First-principles data

Calculations on ScBN2 (Pmm2) (on the lattice of AlBN2) with rev-vdW-DF2 yield a mean density of states in a window of roughly ±0.2 eV centred on E_F of 0.180 states/eV per atom.
Calculations on Cu3Mg2CdSb4 (P-42m) (at 4 GPa) with PBE yield a mean density of states in a window of roughly ±0.2 eV centred on E_F of 0.354 states/eV per atom.
Calculations on rock-salt HfN (Fm-3m) with WC yield a mean density of states in a window of roughly ±0.2 eV centred on E_F of 0.298 states/eV per atom and a mean magnitude of the group velocity on the Fermi surface of 11.11 10⁵ m/s.
With PBE, we obtain for GeSi5W3 (Imm2) ((001) in-plane biaxial strain of +1.6%) (remark: doubtful) a mean density of states in a window of roughly ±0.2 eV centred on E_F of 0.105 states/eV per atom.
With LDA, we obtain for CsMn2P2 (cesium manganese phosphide) (I4/mmm) a mean density of states in a window of roughly ±0.2 eV centred on E_F of 0.629 states/eV per atom, a spin polarization around the Fermi energy of -65.77 % and a max. atomic spin moment m_s of 1.942 Bohr magnetons. Measurements on it find an ordered moment of 2.94 μB (for Mn, at 3.5 K, by neutron diffraction, on a powder).
Calculations on CsCl-type YZn (+2% (111) biaxial strain, out-of-plane dimension fixed) with r2SCAN yield a mean density of states in a window of roughly ±0.2 eV centred on E_F of 0.901 states/eV per atom, a mean magnitude of the group velocity on the Fermi surface of 3.925 10⁵ m/s, a strain energy per atom of 8.659 meV per atom and a mean in-plane stress σ_∥ (positive = tensile) of 2.963 GPa.
With r2SCAN+rVV10, we obtain for WNi intermetallic (P4/mmm) a mean density of states in a window of roughly ±0.2 eV centred on E_F of 0.833 states/eV per atom and a mean magnitude of the group velocity on the Fermi surface of 4.390 10⁵ m/s.
Calculations on hcp Mg with PBEsol yield a mean density of states in a window of roughly ±0.2 eV centred on E_F of 0.427 states/eV per atom.
Calculations on CHf4N3 (Pm-3m) with PBE yield a mean density of states in a window of roughly ±0.2 eV centred on E_F of 0.256 states/eV per atom.
Calculations on A15 Nb3Al (Pm-3n) with r2SCAN (remark: doubtful: the average over energy may be far from the value at the Fermi level itself, and can even change the other way) yield a mean density of states in a window of roughly ±0.2 eV centred on E_F of 1.481 states/eV per atom.
Calculations on Au3Zn (R-3m) with PBEsol yield a mean density of states in a window of roughly ±0.2 eV centred on E_F of 0.284 states/eV per atom, a mean magnitude of the group velocity on the Fermi surface of 10.41 10⁵ m/s, a VRH shear modulus G of 31.66 GPa, a Young's modulus (Voigt–Reuss–Hill average) of 89.09 GPa, an elastic tensor component C11 of 210.2 GPa and an elastic tensor component C12 of 141.3 GPa.
With LDA, we obtain for CoPdSi2 (cobalt palladium silicide) (P2_1) a mean density of states in a window of roughly ±0.2 eV centred on E_F of 0.409 states/eV per atom.
Calculations on Zr2N (P42/mnm) with rSCAN yield a mean density of states in a window of roughly ±0.2 eV centred on E_F of 0.436 states/eV per atom.
With optB88-vdW, we obtain for AuCl (I4/mmm) a mean density of states in a window of roughly ±0.2 eV centred on E_F of 0.355 states/eV per atom and a mean magnitude of the group velocity on the Fermi surface of 5.575 10⁵ m/s.
With PBE+D3(BJ), we obtain for MoS2Se2V (P3m1) (+2.4% (0001) biaxial strain, out-of-plane dimension fixed) (remark: doubtful: the average over energy may be far from the value at the Fermi level itself, and can even change the other way) a mean density of states in a window of roughly ±0.2 eV centred on E_F of 0.296 states/eV per atom and a spin polarization around the Fermi energy of -50.84 %.
Calculations on PdPt3 intermetallic (P4/mmm) (at the lattice parameters of PdNi3) with PBE yield a mean density of states in a window of roughly ±0.2 eV centred on E_F of 1.112 states/eV per atom and a mean magnitude of the group velocity on the Fermi surface of 4.965 10⁵ m/s.
Calculations on CoNiAl2 intermetallic (P2_1) (uniaxially strained by -2% along [100]) with AM05 yield a mean density of states in a window of roughly ±0.2 eV centred on E_F of 0.749 states/eV per atom.
With PBEsol, we obtain for BaSrNb2O6 (Fm-3m) (on the lattice of BaSrTi2O6) a mean density of states in a window of roughly ±0.2 eV centred on E_F of 0.229 states/eV per atom.
Calculations on Ni3In3Sn2 intermetallic (Pmm2) with r2SCAN yield a mean density of states in a window of roughly ±0.2 eV centred on E_F of 0.389 states/eV per atom.
With PBE, we obtain for CrFeAl2Ge2 (chromium iron aluminum germanide) (P-4m2) ((100) in-plane biaxial strain of +2%) a mean density of states in a window of roughly ±0.2 eV centred on E_F of 0.446 states/eV per atom, a spin polarization around the Fermi energy of -35.51 % and a max. atomic spin moment m_s of 1.744 Bohr magnetons.
Calculations on Mn6IrCoN2 (manganese iridium cobalt nitride) (Fm-3m) with PBE+rVV10L yield a mean density of states in a window of roughly ±0.2 eV centred on E_F of 1.248 states/eV per atom, a spin polarization around the Fermi energy of 5.78 % and a max. atomic spin moment m_s of 1.913 Bohr magnetons.
Calculations on a 2D slab of GePbSe2Te (at the lattice parameters of PbSnSe2Te) with rVV10 (remark: doubtful: the average over energy may be far from the value at the Fermi level itself, and can even change the other way) yield a mean density of states in a window of roughly ±0.2 eV centred on E_F of 0.686 states/eV per atom.
Calculations on LiAg intermetallic (Pm-3m) (at the lattice parameters of ScAg) with PW91 yield a mean density of states in a window of roughly ±0.2 eV centred on E_F of 0.307 states/eV per atom and a mean magnitude of the group velocity on the Fermi surface of 8.972 10⁵ m/s.
Calculations on Cu3Au-type Nb3Si with LDA (remark: doubtful: the k-mesh, or the interpolation on it, may be too coarse) yield a mean density of states in a window of roughly ±0.2 eV centred on E_F of 0.930 states/eV per atom and a mean magnitude of the group velocity on the Fermi surface of 3.091 10⁵ m/s.